Computed values

HfTi₂SiO₈ in P2/m, no. 10 by PW91 → theoretical band gap 1.72 eV
zirconium(IV) silicate in F4̄3m, no. 216 by DFT (r2SCAN) → volume 23.3 Å³/atom; vs experiment: ZrSiO4 (I41/amd): volume = 10.90 Å³/atom (diffraction)
YInAlN₃ in P4mm, no. 99 by DFT (PBEsol) → volume 12.1 Å³/atom
Cs₂VMo₃O₁₂ in C2, no. 5 by PBE+U → volume 15.7 Å³/atom
RuCo₂NiSi₈ in Cm, no. 8 by DFT (PBE) → lattice constant a 12.83 Å, lattice constant b 3.816 Å, lattice constant c 6.709 Å, density 5.149 g/cm³, mean distance to the nearest neighbour 2.328 Å, β of the conventional cell 99.42 °
alpha-Bi2SeO5 in Aem2, -3% biaxial strain in the (100) plane by DFT (LDA) → mean electron mass 0.68 m_e
SrHfO3 in Imma by DFT (PBE) → energy of formation -3.41 eV/atom; vs experiment: SrHfO3 (monoclinic): formation enthalpy = -1783.6 kJ/mol (298 K)
Al₆PAs₃Sb₂ in Pmm2, no. 25, +2.4% uniaxial strain parallel to [010] by MACE-MPA-0+D3(BJ) (machine-learned potential) → volume 24.3 Å³/atom
Hf₂Zr₃Al in R32, no. 155 by DFT (PBE) → density of states within about 0.2 eV of the Fermi level 0.898 states/eV per atom
YNbO4 in P2/c by DFT (LDA) → theoretical band gap 3.37 eV; vs experiment: YNbO4 (C2/c): band gap = 4.1 eV (powder, absorption edge and luminescence excitation)
Mg₂LaMnAl₂ in Cmcm, no. 63 by DFT (PBE) → volume 22.0 Å³/atom
ordered NbS₀.₇₅Se₁.₂₅ in P3m1, no. 156, (0001) biaxial strain, ε = +1.5% by GFN1-xTB (tight binding) → volume 17.1 Å³/atom
ordered Cd₀.₅Zn₀.₅Te in R3̄m, no. 166 by DFT (PBEsol) → density 7.241 g/cm³, mean distance to the nearest neighbour 2.883 Å, lattice constant a 4.107 Å, lattice constant c 20.39 Å, mean distance from the Cd site to its 6 nearest neighbours 2.991 Å
fluorite-type Al2Cu in Fm-3m by DFT (PBEsol) → energy of formation -0.18 eV/atom; vs experiment: Al2Cu (I4/mcm): formation enthalpy = -9.75 kcal/mol (298 K)
cobalt monoaluminide in P2₁3, no. 198, +1% [001] uniaxial strain, lateral dimensions fixed by DFT (PBEsol) → density of states within about 0.2 eV of the Fermi level 0.792 states/eV per atom, energy relative to the unstrained cell 1.102 meV/atom, uniaxial stress, positive in tension 3.046 GPa
SrAl₂HfO₆ in P4/mmm, no. 123, keeping the BaAl₂HfO₆ lattice by DFT (r2SCAN) (remark: doubtful) → hole mass (harmonic mean over directions) 0.888 m_e